Computed values

Formula & Symmetry & Functional & Cell length a [angstrom] & Lattice parameter b [angstrom] & Lattice parameter c [angstrom] & Mass per unit volume [g/cm³] & Mean nearest-neighbour (NN) spacing [angstrom] & Minimum nearest-neighbour distance [angstrom] & expt. \\
\hline
CaBi2 & Cmcm & r2SCAN & 4.776 & 17.43 & 4.509 & 8.107 & 3.267 & 3.153 & a = 4.696, b = 17.081, c = 4.611 Å (orthorhombic ZrSi2 type, 300 K, powder XRD, on the paper's own axes) \\